Computed values

rev-vdW-DF2 run on LiCl [Fm-3m], at 3 GPa finished: calculated bandgap = 6.82 eV [experimental value: LiCl (rock salt, Fm-3m) at ambient pressure: band gap 9.4 eV (mostly low-temperature values)]
r2SCAN+D3(BJ) run on gamma-Si3N4 [Fd-3m] finished: calculated bandgap = 4.06 eV [experimental value: band gap 5.05 eV (γ, spinel, direct)]
WC run on InGa5P3As3 [P3m1], at 4.5 GPa finished: calculated bandgap = 0.73 eV
r2SCAN meta-GGA run on Nb-Co-Cu-Sn compound Nb2CoCuSn2 [P3m1, No. 156] finished: calculated bandgap = 0.00 eV
TPSS run on KLiBi2O6 (potassium lithium bismuth oxide) [R32, No. 155] finished: calculated bandgap = 0.29 eV
DFT (PBE) run on Nb-Mn-Co-Al compound NbMnCoAl [F-43m, No. 216] (remark: doubtful: the gap is so narrow that the bands may be crossed or inverted) finished: calculated bandgap = 0.07 eV
GW (G0W0@PBE) run on hexagonal La2O2S finished: calculated bandgap = 4.58 eV
HSEsol run on CsHgBr3 (cesium mercury bromide) [Amm2, No. 38], P = 0.5 GPa finished: calculated bandgap = 0.00 eV [experimental value: CsHgBr3 (trigonal noncentrosymmetric, P32) at ambient pressure: band gap 3.0 eV (powder, UV-vis diffuse reflectance)]
PBE0 run on GeSnO3 [Pm-3m, No. 221] finished: calculated bandgap = 3.69 eV
HSE06 hybrid DFT run on Cu-Sn-Bi compound Cu4SnBi10 [R3m, No. 160] finished: calculated bandgap = 0.00 eV
HSE06 hybrid DFT run on Pb3S2Se [P-3m1, No. 164], (0001) in-plane biaxial strain of -3% (remark: doubtful: the gap is so narrow that the bands may be crossed or inverted) finished: calculated bandgap = 0.11 eV
HSE06 hybrid DFT run on Hf3TiO8 (hafnium titanium oxide) [Cmmm, No. 65], cell parameters taken from Hf3ZrO8 finished: calculated bandgap = 3.08 eV
r2SCAN+SOC run on CsCl-type CdLa finished: calculated bandgap = 0.00 eV
r2SCAN meta-GGA run on SnGeO4 [P321, No. 150], cell parameters taken from SnSiO4 finished: calculated bandgap = 3.00 eV
TPSS run on TaVO5 (tantalum vanadium oxide) [I4mm, No. 107] finished: calculated bandgap = 0.22 eV
DFT (PBE) run on SrCo2ZrO6 (strontium cobalt zirconium oxide) [P4/mmm, No. 123], P = 3 GPa finished: calculated bandgap = 0.00 eV
HSE06 hybrid DFT run on AgPbAs (silver lead arsenide) [P4_2/mmc, No. 131] finished: calculated bandgap = 0.00 eV
DFT-LDA run on GaVSe4 (gallium vanadium selenide) [Cmmm, No. 65] finished: calculated bandgap = 0.00 eV
PW91 run on rock-salt YN [Fm-3m] finished: calculated bandgap = 0.17 eV [experimental value: band gap 1.5 eV]
r2SCAN meta-GGA run on Ti3Hf2W3Si8 (titanium hafnium tungsten silicide) [Pmm2, No. 25] finished: calculated bandgap = 0.00 eV
MS2 run on Mg-Cd compound MgCd [P3m1, No. 156] finished: calculated bandgap = 0.00 eV
B3LYP run on alpha-PbO2-type GeO2 [Pbcn] finished: calculated bandgap = 3.54 eV [experimental value: GeO2 (rutile, P42/mnm): band gap 4.68 eV]
HSE06 hybrid DFT run on NiO, sheet, +1% biaxial strain in its plane (remark: doubtful: the run may have ended in a false, metastable or unconverged electronic or spin state) finished: calculated bandgap = 0.00 eV
PBE+D3(BJ) run on ilmenite CdSnO3 finished: calculated bandgap = 0.83 eV [experimental value: band gap 3.07 eV (ilmenite)]
optB86b-vdW run on Ta-Al compound Ta3Al5 [Pmmm, No. 47], shear strain of +5.4% between the [010] and [100] directions finished: calculated bandgap = 0.00 eV
DFT (PBE) run on Sn2Si3CGe4 [R3m, No. 160], (0001) in-plane biaxial strain of -1.5% finished: calculated bandgap = 0.00 eV
GW (G0W0@PBE) run on PbAl2ZrO6 (lead aluminum zirconium oxide) [P4/mmm, No. 123] finished: calculated bandgap = 3.08 eV
revPBE run on rock salt MgS [Fm-3m, No. 225] finished: calculated bandgap = 2.93 eV
DFT (PBEsol) run on Ni2GeSi [Pmn2_1, No. 31], under uniaxial strain of +0.75% in the [001] direction finished: calculated bandgap = 0.00 eV
DFT (PBE) run on V2S5 (vanadium sulfide) [P2/m, No. 10], P = 1.5 GPa finished: calculated bandgap = 0.00 eV
DFT (PBEsol) run on Al3NP2 [P3m1, No. 156] (remark: doubtful: the gap is so narrow that the bands may be crossed or inverted) finished: calculated bandgap = 0.02 eV
HSE06@PBE run on BiSbSe2Te, ultrathin sheet finished: calculated bandgap = 1.32 eV